Calculated properties

| crystal | symmetry | measured | method | remark | result |
|---|---|---|---|---|---|
| Sr2SeI2 | P-3m1 | - | PBE | - | magnetic moment 0.0 μB/atom |
| BaSrAu4O4 | I-4m2 | - | r²SCAN+rVV10 | - | formation energy -1.3 eV/atom |
| Ag₂Re₄O₁₃ | No. 139 | - | r2SCAN | - | calculated band gap 0.0 eV |
| LiMn₂Sb₂ | No. 164 | - | r2SCAN | - | largest atomic moment 4.07 μB; magnetisation 0.00 T; size of the spin polarisation at Fermi level 0.0 %; lead of parallel spins over the best other order -56 meV per magnetic atom |
| ZrGeTe | No. 129 | density 7.51 g/cm³ (tetragonal, directly measured, not X-ray) | PBE | - | density 7.31 g/cm³; energy above competing phases -41 meV/atom; cohesive energy 4.91 eV/atom; states at Fermi level 0.21 per eV per atom |
| CsAs2F7 | P2/c | - | r2SCAN | - | magnetic moment 0.0 μB/atom |
| EuTc₅H₄ | No. 65 | - | r2SCAN | - | bulk modulus 177 GPa |
| VBrCl₂ | No. 12 | - | r²SCAN+U | the magnetic order is undecided | magnetic moment 0.5 μB/atom |
| MgNi₆ | No. 148 | - | r2SCAN | - | volume 11 Å³/atom |
| BaIn₃S₅Cl | No. 1 | - | r²SCAN+rVV10 | - | magnetic moment 0.0 μB/atom |
| FeTi2O5 | P1 | FeTi2O5 (Cmcm): volume 11.62 Å³/atom (diffraction) | r²SCAN+U | - | volume 11 Å³/atom |
| W₃Mn₃Be₂B | No. 189 | - | r2SCAN | - | magnetic moment 0.0 μB/atom |